Formula	Symmetry	experiment	Method	Result
Li2TaVO6	R-3	-	DFT-PBE	Voigt–Reuss–Hill shear modulus 97.41 GPa; E_Hill 240.0 GPa; elastic stiffness constant C11 270.8 GPa; elastic stiffness constant C12 51.10 GPa; elastic stiffness constant C13 106.8 GPa
trigonal MgCd2S2Se	P3m1, No. 156	-	PET-OMAD-S (machine-learned potential)	Voigt–Reuss–Hill shear modulus 16.07 GPa; E_Hill 43.93 GPa; elastic stiffness constant C11 81.76 GPa; elastic stiffness constant C12 44.47 GPa; elastic stiffness constant C13 38.81 GPa; elastic stiffness constant C33 87.52 GPa
tetragonal TaTiPb2O6	P4/mmm, No. 123	-	MACE-MPA-0 (machine-learned potential)	Voigt–Reuss–Hill shear modulus 70.28 GPa; E_Hill 183.6 GPa; elastic stiffness constant C11 278.4 GPa; elastic stiffness constant C12 112.9 GPa; elastic stiffness constant C13 104.7 GPa; elastic stiffness constant C33 228.7 GPa
stishovite (SiO2)	-	shear modulus 220 GPa (stishovite (rutile structure), 298 K, isotropic average), Young's modulus 536.2 GPa (single crystal, Hill average of measured single-crystal constants), C11 453 GPa (stishovite (rutile structure), 298 K), C12 211 GPa (stishovite (rutile structure), 298 K), C13 204 GPa (stishovite, Brillouin scattering)	DFT-PBE	Voigt–Reuss–Hill shear modulus 199.3 GPa; E_Hill 479.2 GPa; elastic stiffness constant C11 385.7 GPa; elastic stiffness constant C12 161.7 GPa; elastic stiffness constant C13 177.9 GPa
Cd2ZnSe3	P3m1	-	DFT-PBE	Voigt–Reuss–Hill shear modulus 17.77 GPa; E_Hill 47.47 GPa; elastic stiffness constant C11 74.47 GPa; elastic stiffness constant C12 34.96 GPa; elastic stiffness constant C13 32.24 GPa
monoclinic Nb2Ta3N5	Cm, No. 8	-	MACE-MPA-0 (machine-learned potential)	Voigt–Reuss–Hill shear modulus 172.5 GPa; E_Hill 453.8 GPa; Poisson's ratio (Voigt–Reuss–Hill average) 0.316; polycrystalline P-wave velocity 7.255 km/s; isotropic aggregate V_S 3.766 km/s; Debye temperature from elastic constants 565.9 K
CdO	Fm-3m	Debye temperature 255 K (NaCl type, 298 K, diffraction, X-ray Debye-Waller factors)	DFT-PBEsol	Voigt–Reuss–Hill shear modulus 48.49 GPa; E_Hill 131.0 GPa; Poisson's ratio (Voigt–Reuss–Hill average) 0.351; polycrystalline P-wave velocity 5.085 km/s; isotropic aggregate V_S 2.435 km/s; Debye temperature from elastic constants 346.4 K
cubic ZrGe	Fm-3m, No. 225	-	PET-MAD-S 1.6 (machine-learned potential)	Voigt–Reuss–Hill shear modulus 33.39 GPa; E_Hill 91.37 GPa; elastic stiffness constant C11 268.9 GPa; elastic stiffness constant C12 38.99 GPa; elastic stiffness constant C44 9.54 GPa; Poisson's ratio (Voigt–Reuss–Hill average) 0.368
hexagonal Zn2MgO3	P6_3mc, No. 186	-	DFT-PBEsol	Voigt–Reuss–Hill shear modulus 42.26 GPa; E_Hill 114.8 GPa; elastic stiffness constant C11 199.8 GPa; elastic stiffness constant C12 116.0 GPa; elastic stiffness constant C13 100.9 GPa
cubic Cu2Na	Fd-3m, No. 227	-	PET-OMat-S (machine-learned potential)	Voigt–Reuss–Hill shear modulus 28.28 GPa; E_Hill 73.12 GPa; elastic stiffness constant C11 91.80 GPa; elastic stiffness constant C12 42.35 GPa; elastic stiffness constant C44 30.93 GPa; Poisson's ratio (Voigt–Reuss–Hill average) 0.293
trigonal Pt2CoSi6	P-3m1, No. 164	-	SevenNet-l3i5 (machine-learned potential)	Voigt–Reuss–Hill shear modulus 20.14 GPa; E_Hill 57.77 GPa; elastic stiffness constant C11 176.6 GPa; elastic stiffness constant C12 122.3 GPa; elastic stiffness constant C13 130.2 GPa; elastic stiffness constant C33 197.6 GPa
cubic CaB6	Pm-3m, No. 221	Young's modulus 452 GPa (CaB6 type)	DFT-r2SCAN	Voigt–Reuss–Hill shear modulus 92.22 GPa; E_Hill 230.6 GPa; elastic stiffness constant C11 449.8 GPa; elastic stiffness constant C12 6.20 GPa; elastic stiffness constant C44 46.42 GPa; Poisson's ratio (Voigt–Reuss–Hill average) 0.251